When intermetallic TiAu2 (#139) is calculated with DFT (PBE) (remark: in its own antiferromagnetic order), the net moment is 0.00 μB per atom.
We ran BLYP on cubic boron monoarsenide and found that its electronic permittivity is 9.78.
When rock-salt silver monobromide (#225) is calculated with SCAN, the volume is 24.0 Å³ per atom. As measured, it has a volume of 24.04 Å³/atom (diffraction).
When Na2B8O13 (sodium octaborate) (#14) is calculated with rev-vdW-DF2, the volume is 10.5 Å³ per atom. Experiment gives it a volume of 10.47 Å³/atom (diffraction).
When NaCl-type ytterbium(II) selenide is calculated with vdW-DF-cx, the isotropic shear modulus is 44.0 GPa, the isotropic Young's modulus is 106 GPa, the isotropic Poisson's ratio is 0.200, the elastic constant C11 is 160 GPa, the elastic constant C12 is 7.7 GPa and the elastic constant C13 is 7.7 GPa.
When hcp holmium is calculated with optB86b-vdW, the bulk modulus is 44 GPa. When it is measured, the bulk modulus is 40 GPa (293 K, adiabatic).
When B2 YAg is calculated with LAK, the volume is 25.5 Å³ per atom. In the lab, it shows a volume of 23.70 Å³/atom (diffraction).
When chalcopyrite copper aluminium disulphide is calculated with r2SCAN-L, the energy of formation is -0.93 eV per atom.
When rock-salt titanium(III) nitride (#225) is calculated with HSE06+D3, the isotropic shear modulus is 230 GPa, the isotropic Young's modulus is 562 GPa, the isotropic Poisson's ratio is 0.223, the elastic constant C11 is 734 GPa, the elastic constant C12 is 141 GPa and the elastic constant C13 is 141 GPa. In the lab, it shows a shear modulus of 210 GPa (polycrystal, 298 K), a Young's modulus of 350 GPa, a Poisson's ratio of 0.22 (ceramic), a C11 of 625 GPa (cubic) and a C12 of 165 GPa (cubic).
We ran rev-vdW-DF2 on cubic mercury difluoride and found that its lattice constant a is 5.592 Å. Measurements on it find a = 5.54 Å (fluorite type).
We ran RPA on intermetallic Pd2In3 (#164) (single point on the r2SCAN geometry) (remark: from fcc In) and found that its energy of formation is -0.55 eV per atom. In experiments on it, the formation enthalpy is -285 kJ/mol, or -0.591 eV per atom (at 300 K, by direct drop calorimetry).
When Al (Fm-3m) is calculated with vdW-DF2, the lattice constant a is 4.085 Å. Measurements on it find a = 4.04 Å.
We ran r2SCAN meta-GGA on Bi2ZnB2O7 (Pba2) and found that its elastic constant C66 is 48.5 GPa.
When YMnO3 (P63cm) is calculated with revTPSS, the lattice constant a is 6.115 Å and the lattice constant c is 11.486 Å. As measured, YMnO3 (P63cm) has a = 6.135, c = 11.414 Å (hexagonal, single crystal, 298 K, single-crystal X-ray diffraction).
When cubic silicon hexaboride is calculated with r2SCAN+rVV10, the lattice constant a is 4.126 Å. Experiment gives SiB6 (Pm-3m) a = 4.13 Å (diffraction).
We ran PBE+U on the rubidium silver vanadium sulfide Rb2AgVS4 (#70) and found that its lattice constant a is 5.862 Å, its lattice constant b is 13.736 Å and its lattice constant c is 23.739 Å. In the lab, it shows a = 5.82, b = 13.359, c = 23.184 Å (diffraction, on the paper's own axes).
When D022 niobium trialuminide is calculated with PBE0, the volume is 15.7 Å³ per atom.
We ran MS2 on Ca4LaO(BO3)3 (lanthanum calcium oxoborate) (#8) and found that its bulk modulus is 100 GPa.
When 2-MnP4 (P-1) is calculated with vdW-DF3-opt2, the net moment is 0.00 μB per atom.
We ran r2SCAN0 on griceite (lithium fluoride) and found that its theoretical least direct gap is 13.32 eV. Measurements on it find a band gap of 13.6 eV (NaCl structure).
We ran optB86b-vdW on MnBr2 (manganous bromide) (#164) and found that its volume is 26.2 Å³ per atom.
We ran vdW-DF-cx on tetragonal Nb5Ge3 and found that its energy of formation is -0.54 eV per atom.
We ran rev-vdW-DF2 on pyrite-type rhodium diselenide (#205) and found that its spin moment of Rh is 0.00 μB.
We ran HSEsol on Ba4Cu3Ge20 (Pm-3n) and found that its lattice constant a is 10.599 Å. Measurements on it find a = 10.676 Å (diffraction).
We ran PET-MAD (a learned potential that was trained on r2SCAN), at its own relaxed structure and not DFT's on AlI3 (aluminium triiodide) (#14) and found that its volume is 43.9 Å³ per atom. When it is measured, the volume is 41.17 Å³/atom (diffraction).
We ran AM05 on B19 MoPt and found that its volume is 14.8 Å³ per atom.
When triclinic cupric tungstate is calculated with r2SCANh, the theoretical band gap is 2.74 eV. Experiment gives it a band gap of 2.3 eV.
We ran r2SCAN meta-GGA on CTGS (calcium tantalum gallium silicate) and found that its isotropic shear modulus is 41.1 GPa, its isotropic Young's modulus is 110 GPa, its isotropic Poisson's ratio is 0.338, its elastic constant C11 is 160 GPa, its elastic constant C12 is 77.8 GPa and its elastic constant C13 is 80.5 GPa. In the lab, it shows a C11 of 156.4 GPa (296 K, at constant electric field), a C12 of 75.2 GPa (impedance and pulse-echo) and a C13 of 85.5 GPa (impedance and pulse-echo).
We ran HSE06 hybrid DFT on Ba2ZnWO6 (Fm-3m) and found that its theoretical least direct gap is 4.63 eV.
When cubic rubidium calcium trifluoride is calculated with DFT (PBE), the theoretical least direct gap is 6.56 eV. Experiment gives it a band gap of 10.9 eV.
We ran vdW-DF2 on HgSO4 (mercury(II) sulfate) (#31) and found that its energy of formation is -0.94 eV per atom. Experimentally, it has a formation enthalpy of -707.5 kJ/mol (298 K).
We ran DFT (PBE) on rock-salt magnesium monosulfide (#225) and found that its highest phonon at Γ with LO-TO splitting is 389 cm⁻¹ and its LO phonon at Γ is 389 cm⁻¹. In experiments on MgS (Fm-3m), the zone-centre LO phonon is 430 cm⁻¹ (NaCl type).